[HISS] V₁₅Co [Cmmm], neutral vanadium vacancy (site 3 of 7), 32-atom cell: density of states N(E) averaged over approximately EF ± 0.4 eV = 0.944 states/eV per atom
[TM] rock-salt InAs [Fm3̄m], substitutional W on the In site, 1 in 16: density of states N(E) averaged over approximately EF ± 0.4 eV = 0.442 states/eV per atom
[HSE] Ba₃Ir₄Ge₁₆ [Fmmm], neutral Ge vacancy (site 1 of 4), 46-atom cell: density of states N(E) averaged over approximately EF ± 0.4 eV = 0.330 states/eV per atom
[GGA-PBEsol] MgPtCu₄ [F4̄3m], neutral Cu vacancy, 24-atom cell: density of states N(E) averaged over approximately EF ± 0.4 eV = 0.360 states/eV per atom
[r²SCAN] MnWO4 [P-1]: density of states N(E) averaged over approximately EF ± 0.4 eV = 0.176 states/eV per atom, largest atomic spin magnetic moment = 4.149 Bohr magnetons; vs experiment: MnWO4 (P2/c): ordered moment 4.6 μB (for Mn, at a low temperature, by neutron powder diffraction, on a polycrystal)
[HSEsol] InGeGaTe₃ [P3m1], substitutional Zn on the Ga site, 1 in 4: density of states N(E) averaged over approximately EF ± 0.4 eV = 0.307 states/eV per atom
[r2SCAN+SOC] YScPd2 [Fm-3m], neutral Sc vacancy, 32-atom cell: density of states N(E) averaged over approximately EF ± 0.4 eV = 0.586 states/eV per atom
[HSE12s] Hf₂SnSb₃ [P4̄m2]: density of states N(E) averaged over approximately EF ± 0.4 eV = 0.304 states/eV per atom
[GGA-PBEsol] Ca₃Pd₂Sn₃ [P1̄]: density of states N(E) averaged over approximately EF ± 0.4 eV = 0.404 states/eV per atom
[PBEsol+D3(BJ)] BaAu₃Ga₂ [P6/mmm] (remark: doubtful): density of states N(E) averaged over approximately EF ± 0.4 eV = 0.513 states/eV per atom
[GGA-PBEsol] ZrTa₄C₃ [P6₃/mmc], substitutional Hf on the Zr site, 16.7% Hf: density of states N(E) averaged over approximately EF ± 0.4 eV = 0.500 states/eV per atom
[r²SCAN] CsCl-type RhAl, substitutional Bi on the Al site, 1 in 16: density of states N(E) averaged over approximately EF ± 0.4 eV = 0.470 states/eV per atom
[rev-vdW-DF2] TiNbSi₂As₂ [P4mm], neutral As vacancy (next to 4 As, 4 Nb and 1 Ti), 24-atom cell: density of states N(E) averaged over approximately EF ± 0.4 eV = 0.417 states/eV per atom
[HSE] Rh4NiSi2 [R-3m], neutral Rh vacancy (5-fold site), 28-atom cell: density of states N(E) averaged over approximately EF ± 0.4 eV = 0.480 states/eV per atom
[r²SCAN] Ga₄AlPSb₄ [R3m], substitutional Si on the Ga site (site 3 of 4), 1 in 12: density of states N(E) averaged over approximately EF ± 0.4 eV = 0.179 states/eV per atom
[r2SCAN+SOC] BaAgSi [Immm], neutral Si antisite on the Ag site, 24-atom cell: density of states N(E) averaged over approximately EF ± 0.4 eV = 0.551 states/eV per atom
[r2SCAN+D3(BJ)] TiPt₄Se₁₀ [P3̄m1]: density of states N(E) averaged over approximately EF ± 0.4 eV = 0.222 states/eV per atom
[r²SCAN] ScNbAs [P4/nmm]: density of states N(E) averaged over approximately EF ± 0.4 eV = 0.597 states/eV per atom
[GGA-PBEsol] ordered Hf₁.₅Zr₀.₅N [C2/m], neutral H interstitial, 36-atom cell: density of states N(E) averaged over approximately EF ± 0.4 eV = 0.649 states/eV per atom
[DFT-LDA] V₄In₂CN [P3̄m1], substitutional Si on the C site, 1 in 4: density of states N(E) averaged over approximately EF ± 0.4 eV = 0.792 states/eV per atom
[GGA-PBEsol] CaY2Au2CuIn3 [Cm], Li substituting for Au, 1 in 6: density of states N(E) averaged over approximately EF ± 0.4 eV = 0.500 states/eV per atom
[DFT-LDA] Zr₅TiC₆ [P1̄]: density of states N(E) averaged over approximately EF ± 0.4 eV = 0.163 states/eV per atom
[GGA-PBEsol] Ni2In3 [P-3m1]: density of states N(E) averaged over approximately EF ± 0.4 eV = 0.339 states/eV per atom
[DFT-LDA] YScAgCu [P4mm], neutral Sc vacancy, 32-atom cell: density of states N(E) averaged over approximately EF ± 0.4 eV = 0.838 states/eV per atom